Simulation summary

W3Bi17O33 [P1] by r2SCAN+U (remark: the magnetic order is undecided) -> largest atomic moment 0.35 μB, magnetisation 0.01 T, lead of parallel spins over the best other order 0.0 meV per magnetic atom
Pd5ZnS [P4/mmm] by DFT-r2SCAN -> mean ε2 of the transitions between bands from 800 to 2500 nm 46.4, mean absorption of a small sphere in water from 700 to 1350 nm 2.9 μm² per μm³, mean absorption of a small sphere in water from 400 to 700 nm 16.0 μm² per μm³
MoWS4 [R3m] by DFT-HSE06 -> calculated band gap 1.32 eV; vs measured: Mo0.5W0.5S2 (R3m): band gap = 2.2 eV (nanostructure, 1 layer, 295 K, scanning tunnelling spectroscopy)
Zn3Ag6Cu2Si2 [Pmma] by DFT-r2SCAN -> volume 15.5 Å³/atom
SnGa2S3 [P3m1] by r2SCAN+rVV10 -> formation energy -0.64 eV/atom
RuB [P-6m2] by DFT-r2SCAN -> bulk modulus 326 GPa; vs measured: bulk modulus = 261 GPa (powder)
3R-AlCuO2, temperature: 600, doping: 21 by r2SCAN with spin-orbit coupling -> conductivity mass with 10²¹ electrons per cm³ at 600 K 0.97 mₑ, peak power factor with electrons at 600 K for 10 fs 13.4 μW/(cm K²), peak power factor with electrons at 600 K for 10 fs along the best axis 28.1 μW/(cm K²), conductivity mass with 10²¹ holes per cm³ at 600 K 2.34 mₑ, peak power factor with holes at 600 K for 10 fs 94.9 μW/(cm K²), peak power factor with holes at 600 K for 10 fs along the best axis 131.1 μW/(cm K²)
ReTaSi4 [P4/mmm] by DFT-r2SCAN -> shear modulus 171 GPa, Young's modulus 407 GPa
Mg(OH)Br [P63mc] by r2SCAN+rVV10 -> volume 13.9 Å³/atom
FeCuPrBaO5 [P4mm] by r2SCAN+U (remark: 4f moments left out) -> largest atomic moment 3.69 μB, magnetisation 0.00 T, lead of parallel spins over the best other order -118 meV per magnetic atom
SrHf(BO3)2 [R-3] by DFT-r2SCAN -> electronic permittivity 3.13, lowest optical vibration at Γ 112 cm⁻¹, highest vibration at Γ, with the longitudinal shift 1405 cm⁻¹
CdBi2Se2S2 [R-3m] by Meep, on r2SCAN+D4 with the gap of HSE06 -> wire-grid extinction ratio at 365 nm 51.9 dB, wire-grid transmittance at 365 nm 52 %